{"formula": "PtS2", "sg": "Pnnm", "xc": "revPBE", "DOS within ~0.2 eV of EF [states/eV per atom]": 0.473}
{"formula": "ZrTiN2O", "sg": "Cm", "xc": "DFT-PBEsol", "calculated direct gap Eg,dir [eV]": 1.469}
{"formula": "chalcopyrite CuInSe2", "sg": "I-42d", "case": "+1.5% biaxial strain in the (001) plane", "lab value": "unstrained CuInSe2 (I-42d): volume 24.30 Å³/atom (293 K, diffraction)", "xc": "DFT-PBEsol", "volume [Å³ per atom]": 24.4}
{"formula": "MgPbO2", "sg": "P4mm", "xc": "DFT-PBE", "calculated direct gap Eg,dir [eV]": 2.450}
{"formula": "Zn2GeSiN4", "sg": "P21", "xc": "DFT-PBE", "volume [Å³ per atom]": 11.1}
{"formula": "NaLi3C2O6", "sg": "C2/m", "case": "external pressure of 12 GPa", "xc": "PBE+D3", "hole effective mass (harmonic mean over directions) [m₀]": 1.913}
{"formula": "NaCl-type InAs", "case": "+1.6% strain along [110], no Poisson relaxation", "xc": "DFT-PBEsol", "average nearest-neighbor distance ⟨dNN⟩ [Å]": 2.827, "distance from indium to the closest atom in its first coordination shell [Å]": 2.827, "longest In–neighbour distance in the first coordination sphere [Å]": 2.850}
{"formula": "Zr2NbCN2", "sg": "Imm2", "xc": "WC", "DOS within ~0.2 eV of EF [states/eV per atom]": 0.331}
{"formula": "Ca3ZrSn2O9", "sg": "Cmmm", "xc": "MACE-MPA-0 (machine-learned potential)", "remark": "without LO-TO splitting", "maximum zone-center phonon frequency (no LO-TO splitting) [cm⁻¹]": 801}
{"formula": "Zr3Ge3N8", "sg": "R-3m", "xc": "PET-OMAD-S (machine-learned potential)", "elastic constant C44 [GPa]": 90.39, "ν (Hill average)": 0.273, "speed of sound (longitudinal, polycrystalline) [km/s]": 7.677, "transverse elastic wave velocity in the polycrystal [km/s]": 4.290, "Debye temperature derived from elastic moduli [K]": 624.2}
{"formula": "BiPd", "sg": "P63/mmc", "xc": "PET-MAD-S 1.6 (machine-learned potential)", "total-energy difference E − E_Cmc21 [meV atom⁻¹]": -37.87}
{"formula": "In2GeSiO7", "sg": "Cm", "case": "+1.6% biaxial strain in the (001) plane", "xc": "DFT-PBEsol", "volume [Å³ per atom]": 12.7}
{"formula": "Fe3Co10Pt", "sg": "P3m1", "case": "-1% biaxial strain in the (0001) plane", "xc": "PET-OMat-S (machine-learned potential)", "volume [Å³ per atom]": 11.2}
{"formula": "LiCuBr2", "sg": "P4/mmm", "xc": "SevenNet-l3i5 (machine-learned potential)", "volume [Å³ per atom]": 19.9}
{"formula": "YLuO3", "sg": "R-3c", "case": "same cell size and shape as LaLuO3", "xc": "DFT-PBEsol", "remark": "doubtful", "average nearest-neighbor distance ⟨dNN⟩ [Å]": 2.191}
{"formula": "Al8Te3Se3S2", "sg": "Pm", "xc": "DFT (LDA)", "volume [Å³ per atom]": 25.4}
{"formula": "PtSn4", "sg": "Ccce", "case": "biaxial ε∥ = -2%, (001) plane", "lab value": "PtSn4 (orthorhombic PtSn4, Ccce): a = 6.418, b = 11.366, c = 6.384 Å (Ccce setting, diffraction refinement, on the paper's own axes)", "xc": "DFT-PBEsol", "lattice parameter a [Å]": 6.297, "cell length b [Å]": 11.14, "cell length c [Å]": 6.504, "D_calc [g/cm3]": 9.757, "average nearest-neighbor distance ⟨dNN⟩ [Å]": 2.777, "distance from tin to the closest atom in its first coordination shell [Å]": 2.777}
{"formula": "V2FeAu", "sg": "P4/mmm", "xc": "DFT-PBEsol", "heat of formation [eV/atom]": 0.02}
{"formula": "CuPt-ordered Ga2AsSb", "sg": "R3m", "case": "-1.5% biaxial strain in the (0001) plane", "xc": "PET-OMat-S (machine-learned potential)", "volume [Å³ per atom]": 26.3}
{"formula": "ZrS2", "sg": "P42/nmc", "lab value": "ZrS2 (P-3m1): highest zone-centre phonon 335 cm⁻¹ (Raman at room temperature)", "xc": "DFT-r2SCAN", "remark": "without LO-TO splitting", "maximum zone-center phonon frequency (no LO-TO splitting) [cm⁻¹]": 379}
{"formula": "GaAl3B2N6", "sg": "P3m1", "case": "external pressure of 4 GPa", "xc": "DFT-PBEsol", "lattice parameter a [Å]": 2.940, "cell length c [Å]": 14.40, "D_calc [g/cm3]": 3.950, "average nearest-neighbor distance ⟨dNN⟩ [Å]": 1.719, "distance from aluminum to the closest atom in its first coordination shell [Å]": 1.826, "longest Al–neighbour distance in the first coordination sphere [Å]": 1.883}
{"formula": "KGaOSe", "sg": "Pmm2", "xc": "SCAN", "remark": "doubtful: it includes the strain energy of another functional's geometry", "heat of formation [eV/atom]": -1.26}
{"formula": "WMoSi2C4", "sg": "P3m1", "case": "biaxial ε∥ = +1%, (0001) plane", "xc": "DFT-PBEsol", "lattice parameter a [Å]": 3.122, "cell length c [Å]": 10.95, "D_calc [g/cm3]": 6.898, "average nearest-neighbor distance ⟨dNN⟩ [Å]": 1.924, "distance from tungsten to the closest atom in its first coordination shell [Å]": 2.009, "longest W–neighbour distance in the first coordination sphere [Å]": 2.097}
{"formula": "Fe2Co2PtNi", "sg": "Amm2", "xc": "EAM (force field)", "volume [Å³ per atom]": 11.5}
{"formula": "In4Te2SeS", "sg": "P3m1", "case": "biaxial ε∥ = -0.5%, (0001) plane", "xc": "CHGNet 0.3.0+D3(BJ) (machine-learned potential)", "remark": "doubtful: it relaxed to a cell whose proportions differ from the given one's by over 8%", "E(ε) − E(0) [meV atom⁻¹]": 0.121, "avg. in-plane stress (+ = tension) [GPa]": -0.139}
{"formula": "Ru2CoIrSi8", "sg": "R3m", "xc": "PET-MAD-S 1.6 (machine-learned potential)", "volume [Å³ per atom]": 14.5}
{"formula": "SnCdSe2", "case": "two-dimensional structure, same cell size and shape as SnHgSe2", "xc": "DFT-r2SCAN", "remark": "doubtful", "VBM depth below vacuum [eV]": 5.73}
{"formula": "CoNi2Al3", "sg": "P4/mmm", "case": "biaxial ε∥ = +1%, (001) plane", "xc": "DFT-r2SCAN", "total magnetic moment per atom [μB per atom]": 0.10}
{"formula": "Li3Ni4NbO8", "sg": "C2/m", "case": "FM", "xc": "DFT-PBE", "volume [Å³ per atom]": 9.2}
{"formula": "InNaO", "sg": "P4/mmm", "xc": "DFT-r2SCAN", "DOS within ~0.2 eV of EF [states/eV per atom]": 0.204, "avg. Fermi velocity vF [10⁵ m/s]": 5.845}
{"formula": "Co3Zn2O8", "sg": "P63mc", "case": "biaxial ε∥ = -0.5%, (0001) plane", "xc": "SevenNet-0+D3(BJ) (machine-learned potential)", "volume [Å³ per atom]": 9.8}
{"formula": "V2Mo2Ge3Si5", "sg": "Amm2", "case": "same cell size and shape as Nb2Mo2Ge3Si5", "xc": "AM05", "DOS within ~0.4 eV of EF [states/eV per atom]": 0.377}